Simulation summary

* La2AgP2O [C2/m], (110) surface, 12.1 Å film: MS0 E_vac − E_VBM 3.1 eV
* Al2InAs3(100) surface [Cmc21, orthorhombic], 12.3 Å thick: DFT-PBEsol E_vac − E_VBM 5.4 eV
* KCrOsO6 [P312], (11-20) surface, 10.2 Å film: DFT-PBEsol (remark: not the ground state) E_vac − E_VBM 5.5 eV
* SnHgK2Se4(001) surface [I-42m, tetragonal], 10.4 Å thick: DFT-r2SCAN E_vac − E_VBM 5.7 eV
* RhNbO4 [P2/c], (001) surface, 12.8 Å film: HISS E_vac − E_VBM 7.6 eV
* ordered PtS0.5Se1.5, freestanding sheet: WC (remark: doubtful) E_vac − E_VBM 5.9 eV
* Mn2CrSrF8(100) surface [Cmmm, orthorhombic], 7.0 Å thick: DFT-r2SCAN (remark: not the ground state) E_vac − E_VBM 3.9 eV
* rock-salt tin monoselenide(110) surface, 12.6 Å thick: HSE03 E_vac − E_VBM 4.5 eV; vs experiment: SnSe (orthorhombic (GeS-type, Pnma)): ionisation energy 4.92 eV ((100) face, XPS secondary cut-off)
* InNa5O4(010) surface [Pmmn, orthorhombic], 15.2 Å thick: MVS E_vac − E_VBM 3.8 eV
* In3PAs2(100) surface [Imm2, orthorhombic], 8.5 Å thick: LAK E_vac − E_VBM 5.3 eV
* Zn2SrP2(11-20) surface [P-3m1, trigonal], 6.1 Å thick: DFT-r2SCAN E_vac − E_VBM 4.0 eV; vs experiment: Zn2SrP2 (P-3m1): ionisation energy 5 eV (powder, photoelectron yield spectroscopy)
* MnK2Cl4Br2(101) surface [I4/mmm, tetragonal], 22.6 Å thick: DFT-PBEsol E_vac − E_VBM 6.3 eV